Simulation summary

When Pb₂NiCoCa (P4₂/mmc, tetragonal) is calculated with vdW-DF-C09, the near-Fermi-level density of states (DOS, window half-width ≈ 0.2 eV) is 0.750 states/eV per atom, the spin polarization around the Fermi energy is -15.84 % and the max. atomic spin moment m_s is 1.000 μB. We ran PBEsol+D3(BJ) on Al₄GaN₂As₃ (I-4m2, tetragonal) and found that its heat of formation is -0.47 eV/atom. We ran evGW0@r2SCAN on SnIn₂MgO₆ (P-3m1, trigonal) (on the lattice of MgGa2SnO6) and found that its theoretical energy gap is 2.74 eV. When C₁₀H₁₆N₄O₄ (P2₁/c, monoclinic) is calculated with r2SCAN+D3(BJ), the a is 4.968 Å, the length of lattice vector b is 22.94 Å, the unit cell dimension c is 6.948 Å, the density ρ is 1.374 g/cc, the nearest-neighbor distance averaged over all atoms is 1.115 Å and the angle β between the conventional lattice vectors a and c is 128.5 °. We ran HSE06+D3(BJ) on C₈H₁₂N₄ (P-1, triclinic) (at 0.5 GPa) and found that its V/N is 9.0 Å^3/atom. Measurements on C8H12N4 (P-1) at ambient pressure find a volume of 9.86 Å³/atom (183 K, diffraction). We ran PET-OMat-S+D3(BJ) (machine-learned potential) on rhombohedral Se (R-3) (remark: doubtful: it relaxed to a cell whose proportions differ from the given one's by over 8%) and found that its V/N is 25.9 Å^3/atom. In the lab, it shows a volume of 27.51 Å³/atom (diffraction). We ran GW (G0W0 from PBEsol) on Ga₅H₉ (I4mm, tetragonal) and found that its theoretical energy gap is 4.32 eV. When RuAgRbCl₆ (P312, trigonal) is calculated with r2SCAN, the density ρ is 3.102 g/cc, the nearest-neighbor distance averaged over all atoms is 2.481 Å, the a is 6.654 Å, the unit cell dimension c is 7.080 Å and the mean bond length between the Rb site and its 6 nearest neighbours is 3.278 Å. We ran PBEsol on Mg₂CaBN₃ (I4/mmm, tetragonal) and found that its electron effective mass is 0.27 m_0. When Ti2ZrMoS8 (P2/m) is calculated with HSE12, the net magnetic moment μ is 0.17 Bohr magnetons per atom. When C₆H₆IAs (P2₁/m, monoclinic) is calculated with r2SCAN-L (remark: doubtful: it includes the strain energy of another functional's geometry), the heat of formation is 0.01 eV/atom. We ran PBEsol on CuRh₂NbTi (Ama2, orthorhombic) and found that its near-Fermi-level density of states (DOS, window half-width ≈ 0.4 eV) is 0.767 states/eV per atom. When SnCr₄ (I4/m, tetragonal) is calculated with PET-OMat-S (machine-learned potential), the bulk modulus B is 201 GPa. We ran PET-OMat-S (machine-learned potential) on ordered NbFeRuAl₀.₇₅Ga₀.₂₅ (P-43m, cubic) and found that its V/N is 14.0 Å^3/atom. We ran PBEsol on Mn6Te5S (R32) (remark: not the ground state) and found that its near-Fermi-level density of states (DOS, window half-width ≈ 0.4 eV) is 0.927 states/eV per atom, its spin polarization around the Fermi energy is -31.51 %, its polycrystalline shear modulus in the Voigt-Reuss-Hill approximation is 29.15 GPa, its Young's modulus (Voigt–Reuss–Hill average) is 70.55 GPa, its elastic constant C11 is 81.23 GPa and its elastic constant C12 is 30.17 GPa. We ran PBEsol on NiRb₃H₆ (Fm-3m, cubic) and found that its V/N is 15.7 Å^3/atom. We ran WC on Sn₂BiNaO₆ (P4/mmm, tetragonal) and found that its theoretical minimum direct band gap is 2.783 eV. When ordered Rb₂Zr₀.₅Ti₀.₅As₂ (I222, orthorhombic) is calculated with PBEsol, the theoretical minimum direct band gap is 0.427 eV. When SnCdPb₆Se₈ (P2/m, monoclinic) (-1% uniaxial strain along [100]) is calculated with BEEF-vdW, the V/N is 29.7 Å^3/atom. We ran r2SCAN on Bi₄Rh₃CoP₄ (P1, triclinic) and found that its theoretical energy gap is 0.00 eV. We ran rev-vdW-DF2 on ZrPt2Se6 (C2/m) (+1.2% biaxial strain in the (001) plane) (remark: doubtful: the gap is so narrow that the bands may be inverted) and found that its hole effective mass m_h* harmonically averaged over directions is 0.376 m_0. We ran PET-OMAD-S (machine-learned potential) on LuYC₃N₆ (Cm, monoclinic) and found that its bulk modulus B is 100 GPa. When ordered SrZr₀.₅Ti₀.₅O₃ (P4/mmm, tetragonal) is calculated with TM, the V/N is 13.2 Å^3/atom. When Zr2CoRuSi2 (C2/m) is calculated with PET-OMat-S (machine-learned potential), the polycrystalline shear modulus in the Voigt-Reuss-Hill approximation is 94.56 GPa, the Young's modulus (Voigt–Reuss–Hill average) is 239.0 GPa, the Poisson's ratio (Voigt–Reuss–Hill average) is 0.264, the longitudinal acoustic velocity (polycrystalline average) is 6.453 km s⁻¹, the transverse acoustic velocity v_T in polycrystalline form is 3.655 km s⁻¹ and the Debye temperature (elastic) is 484.4 K.